formula  symmetry  system  theory  remark  result  lab value
RhPt₂Zn  I4̄m2  -  PBEsol  -  lowest optical phonon at the zone centre (negative if imaginary) 82.68 cm⁻¹; resistivity from phonons at 300 K (in the basal plane) 44.93 μΩ cm; resistivity from phonons at 300 K (along c) 78.85 μΩ cm; electron-phonon coupling constant λ 0.841; electrons' mean free path at 300 K 2.545 nm  -
RbOsF6  R-3m  -  HSE06  -  volume 17.7 Å³ per atom  -
Li2AgAs  P63/mmc  -  PBEsol  -  density of states within about 0.2 eV of the Fermi level 0.069 states/eV per atom; shear modulus (Hill average) 26.64 GPa; Young's modulus (Hill average) 68.06 GPa; elastic constant C11 118.3 GPa; elastic constant C12 64.09 GPa; elastic constant C13 8.66 GPa  -
Ir₂PtAl₄  R3̄m  -  PET-OMAD-S (machine-learned potential)  without LO-TO splitting  top optical phonon 364 cm⁻¹  -
zinc-blende AlP  F4̄3m  -  HSE06  -  calculated band gap 2.34 eV  band gap = 2.45 eV (300 K, indirect absorption edge)
InAl₃AsSb₃  Pm  -  PBEsol  -  energy of formation -0.14 eV per atom  -
CsKH₂Cl₄  I422  -  LDA  -  mean electron mass 0.43 electron masses  -
Zr₂FeRh  P4/mmm  -  PBEsol  -  elastic constant C12 129.4 GPa; elastic constant C13 135.8 GPa; elastic constant C33 245.4 GPa; elastic constant C44 41.59 GPa; largest spin moment on one atom 1.068 μB; Poisson's ratio (Hill average) 0.371  -
SrAlO3  Pm-3m  +4.5% shear strain between [110] and [001]  WC  without LO-TO splitting  top optical phonon 673 cm⁻¹  -
TiNbGe  Pmmn  -  PBEsol  -  volume 16.6 Å³ per atom  -
BaBi2O4  C2/m  -  rVV10  without LO-TO splitting  top optical phonon 614 cm⁻¹  -
MgCdHgS₃  Cm  -  PET-MAD-S 1.6+D3(BJ) (machine-learned potential)  -  volume 24.3 Å³ per atom  -
Zr₃BC₃  P4/mmm  -  PET-OMAD-S (machine-learned potential)  -  lowest optical phonon at the zone centre (negative if imaginary) 129.3 cm⁻¹  -
Y3Zn2Ga  P4/mmm  -  PBEsol  -  lowest optical phonon at the zone centre (negative if imaginary) 83.51 cm⁻¹  -
Sr₂Cr₃As₂O₂  I4̄m2  -  HSEsol  -  volume 16.4 Å³ per atom  -
Li₂MgZnH₆  R3  at p = 6 GPa  N12  -  calculated band gap 2.96 eV  -
KInC₂O₆  R3̄  (0001) in-plane biaxial strain of +0.8%  PBEsol  -  static permittivity 7.3  -
PNO  I2₁2₁2₁  -0.8% [100] uniaxial strain  PET-OMat-S (machine-learned potential)  -  energy relative to the unstrained cell 0.241 meV/atom; uniaxial stress, positive in tension -0.747 GPa  -
W₂RuPt₃Ni₂  Fmmm  -  PBEsol  -  energy of formation -0.07 eV per atom  -
AgSnF6  P-1  -  PET-OMAD-S (machine-learned potential)  -  lowest optical phonon at the zone centre (negative if imaginary) 74.72 cm⁻¹  -
KNdSe₂  R3̄m  -  PBEsol  -  volume 29.8 Å³ per atom  -
Mg2Ge2PSb3  C2  -  r2SCAN+D3(BJ)  -  volume 28.3 Å³ per atom  -
IrCoZnGa  F-43m  -  AM05  -  volume 12.5 Å³ per atom  -
Rb₂CaMgAs₂  P4̄m2  -  SOGGA  doubtful  hole mass (harmonic mean over directions) 1.697 m_e  -